Compound & Space group & Case & Functional & Remark & Result & measured \\
\hline
La3Cr2N6 & I4/mmm & - & DFT (PBE) & - & enthalpy of formation -1.0 eV/atom & - \\
YCrB$_4$ & Cmmm & - & DFT (r2SCAN) & - & ρ 5.18 g/cm^3; decomposition energy (negative if stable) -108 meV/atom; cohesive energy (E$_{coh}$) 6.09 eV/atom; D(E$_F$) 0.04 per eV per atom & YCrB4 (YCrB4 type, Pbam): density 5.14 g/cm³ \\
cubic UThCs$_2$Se$_6$ & Fm$\bar{3}$m & - & r²SCAN+rVV10 & - & ρ 5.94 g/cm^3; decomposition energy (negative if stable) 69 meV/atom; cohesive energy (E$_{coh}$) 4.56 eV/atom & - \\
C15 ZrMo$_2$ & - & - & DFT (PBE) & - & enthalpy of formation -0.1 eV/atom & formation enthalpy -17.4 kJ/mol (powder, high-temperature direct synthesis calorimetry) \\
Mn$_3$Fe$_3$Si$_2$P & P-62m & - & DFT (PBE) & - & V/N 12 Å³/atom & - \\
K$_4$ScCr$_2$F$_{12}$ & Fdd2 & - & r²SCAN+U & - & net spin moment 0.0 μB per atom & - \\
Y$_2$Hf$_2$O$_7$ & Ama2 & - & DFT (r2SCAN) & - & V/N 13 Å³/atom & - \\
AlB$_3$O$_6$ & Imm2 & - & DFT (r2SCAN) & - & V/N 14 Å³/atom & - \\
LaDyMg2 & P4/mmm & - & DFT (r2SCAN) & 4f moments left out & net spin moment 0.0 μB per atom & - \\
BiXeBr$_3$ & I4$_1$32 & - & r²SCAN+rVV10 & - & V/N 39 Å³/atom & - \\
ReMn$_3$ & Pm-3n & no spin & DFT (PBE) & - & ρ 12.11 g/cm^3; cohesive energy (E$_{coh}$) 4.77 eV/atom; D(E$_F$) 2.15 per eV per atom & - \\
CoCrO$_3$(PO$_4$) & P2$_1$ & element: Li & r²SCAN+U & - & average Li intercalation voltage 4.77 V; specific capacity Q at full Li insertion 103 mAh/g & - \\
Li3Cr3SiO8 & P2/m & - & r²SCAN+U & - & ρ 4.08 g/cm^3; decomposition energy (negative if stable) 52 meV/atom & - \\
CsGdGeS$_4$ & P2$_1$ & - & r²SCAN+rVV10 & - & bulk modulus B$_0$ 27 GPa & - \\
CuHgPS$_4$ & Pc & - & r²SCAN+rVV10 & - & enthalpy of formation -0.3 eV/atom & - \\
TlNi$_3$CoO$_8$ & R-3m & - & r²SCAN+rVV10 & - & bulk modulus B$_0$ 70 GPa & - \\